DFT results

[HSE06] CoPtSe4 (C2/m): DOS near EF (about ±0.4 eV) = 0.242 states/eV per atom
[PET-MAD-S 1.6 (machine-learned potential)] In2Al4P5Sb (P3m1), +1.5% biaxial strain in the (10-10) plane: V/N = 24.0 A^3/atom
[WC] Pb2ZnS2Se (Cmc21), biaxially strained by -1% in the (001) plane: directionally averaged hole effective mass (harmonic mean) = 0.727 m_e
[GGA-PBEsol] SrIr2B2 (Fddd), +4.5% biaxial strain in the (001) plane, other dimensions held: DOS near EF (about ±0.2 eV) = 0.211 states/eV per atom, strain energy per atom = 68.57 meV atom⁻¹, mean biaxial stress (tension positive) = 14.59 GPa
[PET-OMat-S (machine-learned potential)] TiMo2Mn (F-43m): longitudinal wave velocity of the polycrystalline aggregate = 6.060 km/s, transverse elastic wave velocity in the polycrystal = 3.010 km/s, Debye temperature from elastic wave velocities = 412.7 K
[B1WC] LiZnCdGaSe4 (I-4), biaxially strained by +2.25% in the (110) plane: computed electronic band gap = 2.20 eV
[GGA-PBEsol] Mg2BeCd3Te6 (P3m1): directionally averaged hole effective mass (harmonic mean) = 0.275 m_e, G_Hill = 13.90 GPa, E_VRH = 37.50 GPa, elastic constant C11 = 60.47 GPa, elastic constant C12 = 30.81 GPa
[r²SCAN] Rb2UF6 (rubidium hexafluorouranate(IV)) (P-62m): V/N = 16.8 A^3/atom [expt.: Rb2UF6 (Cmcm): volume 17.70 Å³/atom (diffraction)]
[PET-MAD-S 1.6 (machine-learned potential)] IrSbTe (P21/c): ΔEf = -0.48 eV per atom
[mBEEF] Ni3Fe4 (I4/mmm): computed electronic band gap = 0.00 eV
[PET-OMat-S (machine-learned potential)] Sr3Au2Fe2O5Se2 (I4/mmm): V/N = 16.6 A^3/atom
[HISS] Hf3CoO (Cmcm): computed electronic band gap = 0.00 eV
[revTPSS] NiCu (Pm-3m): V/N = 10.8 A^3/atom
[BEEF-vdW] Ti7Fe4Co2 (C2/m): magnetization M = 0.27 μ_B/atom
[LDA] C34H24S2 (C2/c): V/N = 9.2 A^3/atom [expt.: volume 10.10 Å³/atom (93 K, diffraction)]
[r2SCAN+D3(BJ)] NbMo2S3Te2Se (Cm): computed electronic band gap = 0.00 eV